DFT results

Formula & Symmetry & Case & Functional & Remark & Calculated energy band gap [eV] & experiment \\
\hline
BaPbHf2O6 & P4/mmm & biaxially strained by -0.8% in the (001) plane & HSE06@PBE & - & 4.7 & - \\
Ga3PAs2 & P3m1 & - & GW (G₀W₀@PBE) & - & 1.0 & - \\
HfTiO4 & C2/m & biaxially strained by +1% in the (010) plane & DFT-HSE06 & - & 4.3 & HfTiO4 (orthorhombic, Pbcn): optical gap = 3.42 eV (film, annealed, indirect allowed transition, XPS Hf:Ti 0.38:0.62, optical absorption) \\
InAl3N4 & Cm & +1.5% uniaxial strain parallel to [010] & HSE06@PBE & - & 3.5 & - \\
Ag2In2GeS6 & Cc & strained +1.12% in shear between [010] and [001] & HSEsol & - & 1.8 & unstrained Ag2In2GeS6 (Cc): optical gap = 1.96 eV (single crystal, 300 K, at fixed absorption level 300 cm-1, optical transmission) \\
Zr2GeSiO8 & I-4 & - & DFT-PBEsol & - & 3.9 & - \\
BAlAsSb & P3m1 & - & AM05 & - & 0.0 & - \\
TiSiO4 & Cmmm & - & GW (G₀W₀@LDA) & - & 2.9 & - \\
SiO2 & Cc & - & GW (G₀W₀@PBE) & - & 8.7 & SiO2 (amorphous, fused silica): band gap = 9.0 eV (298 K) \\
Bi2Te3 & R-3m & - & DFT-HSE06 & - & 0.6 & band gap = 0.15 eV (rhombohedral tetradymite, spectroscopy) \\
rhombohedral graphite (C) & - & R-3m (form 2) before relaxation & DFT-PBEsol & doubtful: so small a gap may close between the k-points & 0.0 & C (diamond): band gap = 5.5 eV (indirect, CVD diamond, EELS) \\
NiCu3 & R-3m & biaxially strained by +1% in the (0001) plane & DFT-PBE & - & 0.0 & unstrained Cu0.75Ni0.25 (alloy, Fm-3m): band gap = 0 eV (metallic, no gap) \\
CdZn2SeTe2 & P3m1 & - & GW (G₀W₀@PBEsol) & - & 0.8 & - \\
ZnO & P42/mnm & -2.25% uniaxial strain along [100] & DFT-PBEsol & - & 0.7 & unstrained ZnO (phase not stated): band gap = 3.4 eV (bulk, experimental value) \\
ScGaSnO5 & P2/m & - & LAK & - & 2.9 & - \\
PbSiC2 & P63mc & on the lattice of SnSiC2 & PBEsol0 & - & 2.6 & - \\